First-principles data

compound  symmetry  system  functional  remark  result  lab value
wurtzite CdS  P63mc  -2.25% uniaxial strain along [1-100]  r²SCAN  without LO-TO splitting  highest optical phonon frequency at Γ 298 cm⁻¹  CdS (F-43m): highest zone-centre phonon = 246 cm⁻¹ (film, 4.1 nm, 100 K, in situ resonant Raman)
Zn<sub>3</sub>Al<sub>2</sub>Te<sub>6</sub>  R3  -  r2SCAN+D4  -  theoretical VBM–CBM gap 2.08 eV  -
SrCdOSe  P6<sub>3</sub>mc  -  PBEsol  without LO-TO splitting  highest optical phonon frequency at Γ 517 cm⁻¹  -
TiNbRu<sub>6</sub>  P4/mmm  -  r²SCAN  -  phonon-limited basal-plane resistivity at room temperature 22.75 μΩ-cm; phonon contribution to the c-axis resistivity at room temperature 26.99 μΩ-cm; dimensionless electron–phonon coupling λ<sub>el</sub>-ph 1.178; electronic mean free path ℓ at room temperature 2.787 nm  -
HgZn<sub>3</sub>OTe<sub>3</sub>  R3m  -  Hartree-Fock  -  theoretical minimum direct band gap 4.988 eV  -
Pd2PtSn  P4/mmm  -  MS-B86bl  -  volume per atom 15.9 Å³ per atom  -
Cu<sub>2</sub>InAlSe<sub>4</sub>  I-4  +0.75% biaxial strain parallel to (001)  HSE06  -  theoretical VBM–CBM gap 1.48 eV  -
AgCuHgSnS<sub>4</sub>  I-4  -  AM05  -  formation energy -0.24 eV atom⁻¹  -
HfAgZnIn  P4mm  -  HISS  without LO-TO splitting  highest optical phonon frequency at Γ 176 cm⁻¹  -
L12 PtPd3  Pm-3m  -1% biaxial strain in the (001) plane  LDA  -  volume per atom 14.2 Å³ per atom  -
Hf<sub>6</sub>W<sub>3</sub>Pd<sub>2</sub>Au  Cmmm  -  r2SCAN+D3(BJ)  -  volume per atom 18.1 Å³ per atom  -
K<sub>2</sub>SCl<sub>4</sub>IBr  I4  -  r2SCAN+D3(BJ)-ATM+SOC  -  volume per atom 28.5 Å³ per atom  -